| Compound | Space group | System | expt. | Method | Remark | Calculated band gap [eV] |
|---|---|---|---|---|---|---|
| monoclinic Cu2GeS3 | Cc | (010) surface, 16.7 Å film | bulk Cu2GeS3 (Cc): band gap = 1.65 eV (powder, 295 K, quantum-efficiency edge) | PBEsol | - | 0.41 |
| In2SeS | R3m | sheet, 3 layers | - | LDA | - | 0.76 |
| L12 FeCu3 | Pm-3m, cubic | - | - | r²SCAN | not the ground state | 0.00 |
| ordered In0.75Ga0.25Se | Cm, monoclinic | - | - | PBEsol+D3 | - | 0.24 |